Simulation summary

GaPdSi₂Sr (space group I4̄m2) by r2SCAN meta-GGA => interband ε2 at 0.5 eV 14, interband ε2 at 0.75 eV 28, interband ε2 at 1 eV 19, interband ε2 at 1.25 eV 12, interband ε2 at 1.5 eV 23, interband ε2 at 2 eV 17
MnInTiTe3 (space group P21/m) by r²SCAN+rVV10 => Vzz(Mn) 2.96 ×10²¹ V/m², quadrupole asymmetry parameter for manganese 0.04, Mn quadrupolar coupling magnitude 23.6 MHz, highest nuclear quadrupole resonance frequency of manganese 7.08 MHz, Vzz(In) 1.74 ×10²¹ V/m², quadrupole asymmetry parameter for indium 0.84
O₃SrTi (space group P2₁/m) by r2SCAN meta-GGA => shear modulus of elasticity 33.8 GPa, Young modulus 88.4 GPa, negative ratio of transverse to axial strain 0.31, density 3.73 g/cm3, bulk modulus −V(∂P/∂V) 69.3 GPa, Ranganathan–Ostoja-Starzewski anisotropy index 1.9 [measured: O3SrTi (Pm-3m): Young's modulus = 285 GPa, Poisson's ratio = 0.232 (bulk), density = 5.13 g/cm³ (specific gravity); O3SrTi (cubic perovskite, Pm-3m): bulk modulus = 173.3 GPa; O3SrTi (perovskite, Pm-3m): shear modulus = 116.78 GPa (298 K, Hill average of single-crystal elastic constants, ultrasonic pulse)]
CaCu₂Sb₂ (space group I4/mmm) by r2SCAN meta-GGA => PDOS(EF) of calcium 3d orbitals per eV per atom of Ca 0.35, PDOS(EF) of copper 3d orbitals per eV per atom of Cu 0.11, PDOS(EF) of antimony 5s orbitals per eV per atom of Sb 0.069, PDOS(EF) of antimony 5p orbitals per eV per atom of Sb 0.56
La₅SrTe₈ (space group I4̄) by r²SCAN+rVV10 => Bader volume averaged over Sr sites 19.6 Å3, Bader volume averaged over La sites 23.4 Å3, Bader volume averaged over Te sites 40.0 Å3
AlBa₂Mg₃ (space group R3̄m) by r2SCAN meta-GGA => R at λ = 450 nm 50 %, R at λ = 550 nm 58 %, R at λ = 633 nm 60 %, R at λ = 650 nm 60 %
Ga₃InSr (space group Cmcm) by r2SCAN meta-GGA => R at λ = 450 nm 57 %, R at λ = 550 nm 61 %, R at λ = 633 nm 60 %, R at λ = 650 nm 59 %
Sr3Ca3Ru4O14 (space group P1) by r2SCAN meta-GGA => saturation magnetization 0.31 T, P(EF) -100 %
TlSr2AtO6 (space group R3) by r²SCAN shifted to the HSE06 gap => calculated onset–gap separation (E_onset − E_gap) 0.83 eV, direct optical absorption onset E_onset at 10 μm⁻¹ 2.55 eV, direct absorption coefficient at 589 nm 0.00 per μm, ideal solar cell efficiency for a 0.5 μm thick absorber with direct absorption only 7.5 %
La2MgCu4Al3 (space group P-4m2) by r2SCAN meta-GGA => occupation n_3p per Al atom 2.6, centre of gravity of the occupied Al 3p states with respect to the Fermi energy -2.22 eV
F₅KNaY (space group C2/c) by r2SCAN meta-GGA => mean Bader charge on potassium atoms 0.91 e, mean Bader charge on sodium atoms 0.90 e, mean Bader charge on yttrium atoms 2.38 e, mean Bader charge on fluorine atoms -0.84 e
Ca2PbCdCl8 (space group P2/m) by r²SCAN shifted to the HSE06 gap with spin–orbit coupling => refractive index in the long-wavelength limit 1.83, ion-clamped dielectric constant 3.35, n(589 nm) 1.87, birefringence Δn at long wavelengths 0.055, birefringence value (Δn) at λ = 589 nm 0.061, Abbe value 26
defect pyrochlore O₃PbSn by r2SCAN meta-GGA => DOS at EF 0.34 per eV per atom
AgCl₆TcTl (space group P3̄1c) by r²SCAN+rVV10 => Vzz(Tl) -1.15 ×10²¹ V/m², quadrupole asymmetry parameter for thallium 0.09, Vzz(Ag) 2.25 ×10²¹ V/m², quadrupole asymmetry parameter for silver 0.00, Vzz(Tc) 0.148 ×10²¹ V/m², quadrupole asymmetry parameter for technetium 0.92
BaAs2O6 (space group P63/mcm) by r2SCAN meta-GGA => occupation n_5p per Ba atom 5.9, occupied Ba 5p band centre relative to the VBM -9.65 eV, occupation n_4s per As atom 0.7, occupied As 4s band centre relative to the VBM -9.07 eV, occupation n_4p per As atom 1.2, occupied As 4p band centre relative to the VBM -4.86 eV
PaGeSe (space group I4/mmm) by r2SCAN meta-GGA => formation energy per atom -1.1 eV per atom
Al₃Ru₄Ti (space group I4/mmm) by r2SCAN meta-GGA => worst-axis ρ0λ 8.91 ×10⁻¹⁶ Ω m²
β-K2SO4-type O₄SeTl₂ by r2SCAN meta-GGA => average volume per atom 19 Å³ per atom [measured: volume = 18.91 Å³/atom (diffraction)]
Cs₂F₆TlYb (space group Fm3̄m) by r²SCAN shifted to the HSE06 gap => direct optical absorption onset E_onset at 10 μm⁻¹ 5.34 eV, direct absorption coefficient at 589 nm 0.00 per μm, ideal solar cell efficiency for a 0.5 μm thick absorber with direct absorption only 0.0 %
TlPbSbBr6 (space group P-31c) by r²SCAN+rVV10 => mean Bader charge on thallium atoms 0.72 e, mean Bader charge on lead atoms 1.21 e, mean Bader charge on antimony atoms 1.44 e, mean Bader charge on bromine atoms -0.56 e
LiS₄TlY₂ (space group Cmcm) by r2SCAN meta-GGA => mean Bader charge on lithium atoms 0.87 e, mean Bader charge on thallium atoms 0.65 e, mean Bader charge on yttrium atoms 2.04 e, mean Bader charge on sulfur atoms -1.40 e
Pt₂Ru (space group Immm) by r2SCAN meta-GGA => B0 269 GPa
Mg2Zn2Ga (space group Immm) by r2SCAN meta-GGA => Bader volume averaged over Mg sites 7.5 Å3, Bader volume averaged over Zn sites 24.7 Å3, Bader volume averaged over Ga sites 25.2 Å3
CuNBr (space group P21/c) by r²SCAN+rVV10 => dNN(N–N) 1.09 Å, Cu–Br nearest-neighbor distance 2.38 Å
GaMnRuV (space group P4mm) by r2SCAN meta-GGA => volume-specific absorption cross-section σ_abs/V of a small sphere in H₂O (400–700 nm) 8.8 μm²/μm³, volume-specific absorption cross-section σ_abs/V of a small sphere in H₂O (700–1350 nm) 3.5 μm²/μm³
CdTe₂Zn (space group P4̄m2) by r²SCAN+rVV10 => mean Bader charge on cadmium atoms 0.59 e, mean Bader charge on zinc atoms 0.61 e, mean Bader charge on tellurium atoms -0.60 e
C₁₄H₈MnN₈ (space group C2/c) by r²SCAN+rVV10 shifted to the HSE06 gap => direct optical absorption onset E_onset at 1 μm⁻¹ 4.58 eV, calculated onset–gap separation (E_onset − E_gap) 1.40 eV, direct optical absorption onset E_onset at 10 μm⁻¹ 4.98 eV, direct absorption coefficient at 589 nm 0.00 per μm, ideal solar cell efficiency for a 0.5 μm thick absorber with direct absorption only 0.3 %
CNNaS (space group Pnma) by r²SCAN with spin–orbit coupling => SOC-induced valence-band spin splitting 0.00 meV, k-linear spin-splitting coefficient of the valence band 0.00 eV Å, CB spin splitting 0.00 meV, spin-splitting strength α in the conduction band 0.00 eV Å
LaZnInSe3 (space group Pnma) by r²SCAN+rVV10 => electron density-of-states effective mass 1.3 m0, effective density of states in the conduction band at 300 K 3.6e+19 per cm³, gap to the next-higher conduction band 0.00 eV, effective mass of a hole (m*h) 0.91 m0, effective hole mass for density of states calculations 1.1 m0, effective density of states at the valence band edge at 300 K 2.9e+19 per cm³
F₃LiPb (space group R3c) by r2SCAN meta-GGA => effective mass of electrons 0.48 m0
Cs2RhOCl5 (space group Cmcm) by r²SCAN+rVV10 => Vzz(Rh) 2.88 ×10²¹ V/m², quadrupole asymmetry parameter for rhodium 0.63, Vzz(O) 0.52 ×10²¹ V/m², quadrupole asymmetry parameter for oxygen 0.14, O quadrupolar coupling magnitude 0.323 MHz, highest nuclear quadrupole resonance frequency of oxygen 0.096 MHz
Cu₄La₂MgZn₃ (space group P4̄m2) by r2SCAN meta-GGA => hyperbolic window width 0.00 eV, average interband contribution to Im(ε) in the 800–2500 nm range 48